Computed values

Formula & Symmetry & System & Method & Remark & Volume [Å³/atom] & experimental value \\
\hline
In3Al2Sb3As2 & #8 & +1% biaxial strain in the (001) plane & MACE-MPA-0 (machine-learned potential) & - & 31 & - \\
NbVN2 & #25 & +1% uniaxial strain along [010] & PBEsol & - & 10 & - \\
ErZrCo2 & #225 & -1.5% biaxial strain in the (110) plane & PBEsol & - & 16 & - \\
InGaAl8As4P6 & #6 & -0.75% biaxial strain in the (001) plane & HSE06 & - & 22 & - \\
Ga2GeO5 & #58 & - & PBEsol & - & 12 & - \\
TiTaPt2AlCu3 & Pmm2 & -2% biaxial strain in the (001) plane & EAM (force field) & doubtful: it relaxed to a cell whose proportions differ from the given one's by over 8% & 14 & - \\
LaCo6As2 & P4/mmm & - & BLYP & - & 16 & - \\
Hf3Mn2Pd & #123 & +2% biaxial strain in the (110) plane & r2SCAN & - & 17 & - \\
Pt4CuAl3 & #10 & - & SG4 & - & 14 & - \\
LiHg2TlS4 & #121 & - & SG4 & - & 24 & - \\
ScGeTaO6 & #102 & - & r2SCAN & - & 11 & - \\
C14H16N2O6 & P-1 & at 8 GPa & SCAN+rVV10 & - & 7 & C14H16N2O6 (P-1) at ambient pressure: volume = 9.51 Å³/atom (298 K, diffraction) \\
SrPb2Te2Se & Immm & - & LDA & - & 32 & - \\
Pb2HgS3 & #71 & - & r2SCAN & - & 25 & - \\
BaSrZnLaTe4 & P2/m & - & HSE06 & - & 35 & - \\
Hg2Ge2PAs3 & #1 & - & r2SCAN & - & 25 & - \\
Fe14CoCd & Cmmm & -1.2% biaxial strain in the (001) plane & r2SCAN & - & 12 & - \\
alpha-CTa2 & - & - & SevenNet-0 (machine-learned potential) & - & 14 & volume = 13.77 Å³/atom (293 K, diffraction) \\
Ta3P4 & #71 & - & r2SCAN & - & 15 & - \\
TaCo3 & #59 & - & HSE06 & - & 13 & TaCo3 (Pm-3m): volume = 12.36 Å³/atom (diffraction) \\
Pd6BiTe2 & #107 & - & HSE12 & - & 19 & - \\
VCo3 & #221 & +3% biaxial strain in the (111) plane & LDA & - & 11 & unstrained VCo3 (P6/mmm): volume = 11.21 Å³/atom (diffraction) \\
DyMnSb2 & #129 & - & PET-OMat-S (machine-learned potential) & - & 24 & - \\
Sr2PtNiO6 & #148 & - & r2SCAN & - & 12 & - \\
Nb3W4Mo & #139 & at 2.5 GPa & PET-OMAD-S (machine-learned potential) & - & 16 & - \\
Tl4WO5 & #79 & - & PBEsol & - & 18 & - \\
Cr3Si-type trimolybdenum silicide & - & - & PET-OMAD-S (machine-learned potential) & - & 14 & volume = 14.61 Å³/atom (diffraction) \\
ordered W0.4Mo0.6N & #187 & - & TM & - & 10 & - \\
W2Pd3Pt3 & #21 & - & r2SCAN+SOC & - & 15 & - \\
MnCoP2 & #123 & at 6 GPa & HSE06 & - & 10 & - \\
SrAg2SnS3Se & #1 & -1.5% uniaxial strain along [010] & r2SCAN & - & 25 & - \\
Gd2PdAl4Si2 & #139 & - & PBEsol & - & 19 & - \\